Calculated properties

At the PBEsol level, Ir$_7$RhNi$_2$ (P3m1) shows a volume per atom of 13.4 Å3/atom.
At the GFN1-xTB (tight binding) level, B$_6$As$_5$Sb (Pm) (biaxial ε$_∥$ = -1%, (100) plane) shows a volume per atom of 13.4 Å3/atom.
At the BEEF-vdW level, Cs3AsO4 (Imm2) shows a volume per atom of 25.8 Å3/atom. When Cs3AsO4 (Pnma) is measured, the volume is 23.30 Å³/atom (diffraction).
At the PBEsol level, Ba6MoWO12 (R-3) (-2% biaxial strain in the (10-10) plane) shows a volume per atom of 17.7 Å3/atom.